Simulation summary

Formula & Symmetry & Case & Functional & Remark & Cell volume per atom [Å^3/atom] & experiment \\
\hline
YZrNi$_4$Ga$_2$ & P-6m2 & - & AM05 & - & 14.9 & - \\
Pb$_2$CdI$_6$ & P-31m & at 6 gigapascals & PBEsol+D3 & - & 31.4 & - \\
ordered Ga$_{1.5}$Al$_{0.5}$NP & R3m & - & PBEsol & - & 15.5 & - \\
RbCsMgBrCl$_3$ & I4mm & ε$_{biax}$ = +3% in the (001) plane & SCAN+rVV10 & - & 31.6 & - \\
YScCu$_2$Ga$_2$ & P-3m1 & at 9 gigapascals & SevenNet-0 (machine-learned potential) & - & 16.3 & - \\
Cu2ZnSnSe4 & P-42m & - & HSE06 & - & 23.4 & Cu2ZnSnSe4 (I-42m): volume 22.93 Å³/atom (diffraction) \\
RhCo$_3$Al$_4$ & P4/mmm & - & PET-OMat-S (machine-learned potential) & - & 12.1 & - \\
Mg$_2$Zn$_2$HfSnO$_8$ & C2/m & - & HSE12 & - & 11.5 & - \\
LiVTe$_2$ & P6$_3$/mmc & ε$_{biax}$ = +1% in the (0001) plane & HSE06 & - & 21.3 & - \\
Mg2Zr2Hg & I4/mmm & - & PET-OMat-S (machine-learned potential) & - & 22.1 & - \\
CdZn$_2$S$_3$ & Cc & at 8 gigapascals & HSE06 & - & 19.7 & - \\
ordered Mg$_{0.25}$Hg$_{0.5}$Zn$_{0.25}$Te & P3m1 & - & PET-OMat-S (machine-learned potential) & - & 34.5 & - \\
La$_2$AuZnSi$_2$ & P-6m2 & - & PBEsol & - & 22.4 & - \\
ordered LiBa$_{0.5}$Sr$_{0.5}$P & P-3m1 & - & N12 & - & 22.7 & - \\
wurtzite boron antimonide & - & - & PBEsol & - & 17.9 & - \\
In$_4$NAs$_3$ & P3m1 & - & PBEsol & - & 24.8 & - \\
Sn5S2Se2Te & R3m & -2.4% biaxial strain in the (10-10) plane & HSE03 & doubtful: the cell's symmetry or starting geometry may have kept it from a lower structure & 26.6 & - \\
Cd$_5$ZnSSe$_5$ & R3 & ε$_{biax}$ = +0.5% in the (0001) plane & PBEsol & - & 26.6 & - \\
Hf$_2$ZrGa$_3$Al$_6$ & Fmmm & ε$_{biax}$ = +1.6% in the (001) plane & HSE06 & - & 17.8 & - \\
Nb3Pd & Pm-3n & - & PBEsol & - & 16.9 & - \\
ScGa$_4$AlAs$_6$ & P3m1 & - & r2SCAN+rVV10+SOC & - & 23.4 & - \\
ScNbMoGa & P4mm & ε$_{biax}$ = +0.5% in the (110) plane & optB88-vdW & - & 17.7 & - \\
CsPbBr$_3$ (cesium lead tribromide) & Cmcm & - & PBEsol & - & 37.2 & CsPbBr3 (Pnma): volume 39.83 Å³/atom (diffraction) \\
TaPd2 & Immm & +3.6% biaxial strain in the (001) plane & PET-OMat-S (machine-learned potential) & - & 16.6 & unstrained TaPd2 (Immm): volume 15.36 Å³/atom (diffraction) \\
SrCa$_2$F$_6$ & P-31m & - & HSE06 & - & 17.1 & - \\
ordered Cd$_{0.8}$Zn$_{0.2}$S$_{0.2}$Te$_{0.8}$ & R3m & ε$_{biax}$ = -1.5% in the (11-20) plane & HSE06 & - & 31.4 & - \\
YScPd$_2$ & Fm-3m & - & PBEsol & - & 19.1 & - \\
HfPtS$_4$ & P-3m1 & - & PET-OMAD-S+D3(BJ) (machine-learned potential) & - & 18.3 & - \\
LuCuO$_2$ & P6$_3$/mmc & ε$_{biax}$ = -1% in the (10-10) plane & MS0 & - & 14.4 & - \\
InCl (indium(I) chloride) & Cmcm & - & LDA & - & 25.6 & InCl (P213): volume 29.56 Å³/atom (diffraction) \\
ordered Mg$_{0.6}$Zn$_{0.4}$ & P-3m1 & - & PBEsol & - & 19.5 & - \\
Pd$_5$Sn & C2/m & ε$_{biax}$ = +1.5% in the (010) plane & HSE06 & - & 15.7 & - \\